Compound; Space group; Case; Theory; Remark; Result; experiment
C18H10Cl2O2S2; No. 2; -; HISS; -; calculated minimum direct energy gap 2.273 eV; optical gap 2.08 eV (295 K, optical spectroscopy)
BaCaSn2O6; P4/mmm; -; HSE06 hybrid DFT; -; calculated minimum direct energy gap 3.039 eV; -
HgN2; C2/m; at 0.5 GPa; MN15; -; calculated minimum direct energy gap 1.767 eV; -
RbNCO; No. 160; -; DD-RSH-CAM; -; calculated minimum direct energy gap 9.092 eV; -
In3AsS3; Cm; -2.25% biaxial strain in the (010) plane, other dimensions held; DFT-LDA; -; calculated minimum direct energy gap 0.328 eV; -
C6H8N10O10; No. 2; at 6 GPa; HISS; -; calculated minimum direct energy gap 3.614 eV; -
Be4CsAs3; No. 123; -; HSE06 hybrid DFT; -; calculated minimum direct energy gap 1.361 eV; -
Mo4La2O15; No. 14; under biaxial strain of +1% in the (001) plane; r2SCAN0+SOC; -; calculated minimum direct energy gap 5.766 eV; -
GaScRbF7; No. 38; -; DD-r2SCANH; -; calculated minimum direct energy gap 10.28 eV; -
α-NbO2; -; at 1.5 GPa; DFT (PBEsol); -; calculated minimum direct energy gap 0.541 eV; -
Ba2Si3O8; No. 4; under biaxial strain of +0.75% in the (001) plane; HSE06 hybrid DFT; -; calculated minimum direct energy gap 6.252 eV; -
CaK2Cl4; No. 139; in the unit cell of K2CaBr4; DD-PBE0; -; calculated minimum direct energy gap 8.037 eV; -
SnCoCuSe4; No. 74; under biaxial strain of +2% in the (001) plane; HSEsol; -; calculated minimum direct energy gap 0.812 eV; -
In2SrO4; No. 166; in the unit cell of SrBi2O4; M08-HX; -; calculated minimum direct energy gap 4.574 eV; unstrained In2SrO4 (tunnel structure, Pnma): band gap 3.6 eV
Ag2CaGeS4; No. 121; -; HSE06 hybrid DFT; -; calculated minimum direct energy gap 1.748 eV; -
SnAl2MgO6; No. 164; -; HSE06+D3; -; "calculated minimum direct energy gap 1.652 eV; median energy of optical excitations 12.75 eV"; -
ScGe2SbTe5; No. 156; under biaxial strain of -2% in the (0001) plane; M11; -; calculated minimum direct energy gap 3.757 eV; -
Ba2HgSbBi; No. 36; under biaxial strain of -0.75% in the (001) plane; r2SCAN meta-GGA; doubtful: the gap is so narrow that the bands may be crossed or inverted; calculated minimum direct energy gap 0.069 eV; -
Sb4Ta2O11; No. 2; under biaxial strain of +3% in the (001) plane, other dimensions fixed; HSE06 hybrid DFT; -; calculated minimum direct energy gap 3.870 eV; -
Mg4CaSrO6; No. 12; under biaxial strain of +1.5% in the (001) plane, other dimensions fixed; HSE06 hybrid DFT; -; "calculated minimum direct energy gap 4.812 eV; strain energy 4.900 meV per atom; ⟨σ_∥⟩ (tension positive) 4.604 GPa"; -
cinnabar (HgS); No. 154; under biaxial strain of -0.75% in the (11-20) plane; r2SCAN+D3(BJ); doubtful: two programs disagree under rev-vdW-DF2; calculated minimum direct energy gap 1.685 eV; unstrained HgS (P3121): band gap 2.1 eV (red form)
SO2; No. 41; at 2 GPa; HSE06+D3; -; "calculated minimum direct energy gap 4.991 eV; orientationally averaged effective hole mass (harmonic average) 1.609 m₀"; -
W2Ba3O9; No. 166; at 6 GPa; HSE06 hybrid DFT; -; calculated minimum direct energy gap 4.277 eV; -
kesterite ZnCu2GeSe4; -; -; B3PW91; -; calculated minimum direct energy gap 1.421 eV; band gap 1.38 eV (powder, diffuse reflectance)
Al6BAs7; No. 160; under biaxial strain of +1.5% in the (0001) plane; HSE06 hybrid DFT; -; "calculated minimum direct energy gap 1.005 eV; strain energy 5.293 meV per atom; ⟨σ_∥⟩ (tension positive) 2.494 GPa"; -
ZrSe3; No. 11; +1.5% [010]/[100] shear strain; HSE06+D3; -; "calculated minimum direct energy gap 1.315 eV; strain energy 0.455 meV per atom; shear stress σ_s 0.413 GPa"; -
GaYN2; No. 12; -; HSE06 hybrid DFT; -; calculated minimum direct energy gap 2.793 eV; -
MgPb4Se3Te2; No. 166; -; DFT (PBEsol); -; calculated minimum direct energy gap 0.546 eV; -
In2F3; No. 12; under biaxial strain of -0.75% in the (001) plane; HSE06 hybrid DFT; -; "calculated minimum direct energy gap 2.826 eV; strain energy 0.555 meV per atom; ⟨σ_∥⟩ (tension positive) -0.459 GPa"; -
MoNiF6; No. 148; +1.2% uniaxial strain parallel to [0001]; M06-SX; -; "calculated minimum direct energy gap 2.936 eV; largest local spin magnetic moment μ_spin 1.830 Bohr magnetons"; -
TaCuLi2Se2S2; No. 42; -; r2SCAN0; -; calculated minimum direct energy gap 3.507 eV; -
HgCu2GeS2Te2; No. 5; -; HSE06 hybrid DFT; -; calculated minimum direct energy gap 0.654 eV; -